Simulation summary

A sheet of PbSe was studied in GGA-PBE, where its conduction band minimum below the vacuum level equals 3.24 eV.
Within MACE-MPA-0 (machine-learned potential), Sn2STe (P4/mmm) (at 2 GPa) is found to have a cell volume per atom of 28.0 Å³/atom.
Heusler LiAg2Sn (Fm-3m, No. 225) was studied in GGA-PBE, where its cell volume per atom equals 18.7 Å³/atom. When LiAg2Sn (Fm-3m) is measured, the volume is 17.90 Å³/atom (293 K, diffraction).
the Pt-Sn compound PtSn4 (Ccce, No. 68) was studied in GGA-PBEsol, where its longest center-to-vertex distance in the Sn coordination polyhedron equals 3.022 Å.
La2IrIn8 (P4/mmm) (+1.2% biaxial strain in the (001) plane) was studied in r²SCAN, where its cell volume per atom equals 25.7 Å³/atom. When unstrained La2IrIn8 (P4/mmm) is measured, the volume is 24.79 Å³/atom (293 K, diffraction).
Na2ClBr (R-3m, No. 166) (-1% isotropic strain within the (10-10) plane) was studied in GGA-PBE, where its strain energy Es equals 0.926 meV per atom and its average in-plane normal stress (+ tensile, − compressive) equals -0.426 GPa.
Within PBE+D3(BJ), Sb2Se3 (Pnma, No. 62) (+1.5% isotropic strain within the (100) plane) is found to have a conduction-band effective mass of 0.30 m_e. Experimentally, unstrained Sb2Se3 (Pnma) has an electron mass of 2.2 m_e.
Within GGA-PBE, Ga2AlN2P (P3m1, No. 156) (-0.75% isotropic strain within the (0001) plane) is found to have a cell volume per atom of 13.9 Å³/atom.
Within LDA, HgZnF4 (I41/amd) (remark: doubtful: it includes the strain energy of another functional's geometry) is found to have a formation enthalpy of -1.92 eV atom⁻¹.
Within SevenNet-0 (machine-learned potential), MgCdSiGeO6 (R3) is found to have a cell volume per atom of 9.7 Å³/atom.
Cu2MnSnS4 (Fmm2) was studied in r²SCAN, where its magnetization M equals 0.00 μB per atom. In the lab, Cu2MnSnS4 (I-42m) shows a saturation moment per atom of 0.5875 μB (in a saturating field, 1.4 K, vibrating-sample magnetometry).
Within PET-OMAD-S (machine-learned potential), bismuth arsenide (Bi5As3) (R3m, No. 160) is found to have a cell volume per atom of 29.6 Å³/atom.
hexagonal ReB2 (external pressure of 3 GPa) was studied in r²SCAN, where its cell volume per atom equals 9.0 Å³/atom. In experiments on ReB2 (P63/mmc) at ambient pressure, the volume is 9.08 Å³/atom (diffraction).
Hf4AgZnAl6 (C2/m) was studied in PBE+rVV10L, where its average DOS within approximately ±0.4 eV of the Fermi level equals 0.559 states/eV per atom.
Within LDA, In4Se3S (R3m, No. 160) (external pressure of 4 GPa) is found to have a calculated minimum direct band gap of 0.319 eV.
Within PBE0, Sc2PbS4 (Pnma) (+1.2% biaxial strain in the (001) plane) is found to have a calculated minimum direct band gap of 3.329 eV.
Pt2Ir2SiGe3 (Pm, No. 6) was studied in LDA, where its formation enthalpy equals -0.49 eV atom⁻¹.
Within GGA-PBEsol, NbSiAs (P4/nmm, No. 129) is found to have a formation enthalpy of -0.68 eV atom⁻¹.
Lu (P63/mmc, No. 194) was studied in WC, where its average DOS within approximately ±0.2 eV of the Fermi level equals 1.637 states/eV per atom and its avg. Fermi velocity vF equals 3.046 10⁵ m/s.
Within PBE+D3(BJ), vanadium tungsten molybdenum sulfide (V2WMoS8) (P-6m2, No. 187) (-2% [1-100] uniaxial strain) is found to have a cell volume per atom of 16.7 Å³/atom.
Within GGA-PBEsol, a sheet of Zr2S2SeTe is found to have a calculated minimum direct band gap of 0.233 eV.
GeSi2O6 (C222) was studied in PET-MAD-S 1.6+D3(BJ) (machine-learned potential), where its cell volume per atom equals 14.4 Å³/atom.
η-Cu2In (external pressure of 7.5 GPa) was studied in GGA-PBEsol, where its average DOS within approximately ±0.2 eV of the Fermi level equals 0.184 states/eV per atom.
Ga2Se2Te (R3m, No. 160) was studied in PBE+D3(BJ), where its formation enthalpy equals -0.34 eV atom⁻¹.
Ti4InAl3 (Cmmm) was studied in r²SCAN, where its cell volume per atom equals 16.8 Å³/atom.
In5Sb4Bi (I-4m2, No. 119) was studied in LDA, where its formation enthalpy equals -0.07 eV atom⁻¹.
Within GGA-PBE, Cd4SSe2Te (Cm, No. 8) (-3% [010] uniaxial strain, lateral dimensions fixed) (remark: doubtful) is found to have a strain energy Es of 6.522 meV per atom.
Within MACE-MPA-0 (machine-learned potential), Ni (Fm-3m) (+1.5% biaxial strain in the (111) plane, other dimensions held) is found to have a strain energy Es of 7.547 meV per atom and an average in-plane normal stress (+ tensile, − compressive) of 7.065 GPa.
Within GGA-PBE, the Fe-Co-Pt compound Fe3CoPt2 (P3m1, No. 156) is found to have an average DOS within approximately ±0.2 eV of the Fermi level of 1.159 states/eV per atom, a spin polarisation of the electronic states near the Fermi level of -50.35 % and a maximum atom-resolved spin moment of 2.748 μ_B.
Within LDA, TiSSe (P3m1, No. 156) is found to have a formation enthalpy of -1.37 eV atom⁻¹.
Within PBE+D3, Al2PAs (R3m) is found to have a conduction-band effective mass of 0.32 m_e.
SiSn (Imm2, No. 44) (-2% [100] uniaxial strain) was studied in GFN1-xTB (tight binding), where its cell volume per atom equals 27.0 Å³/atom.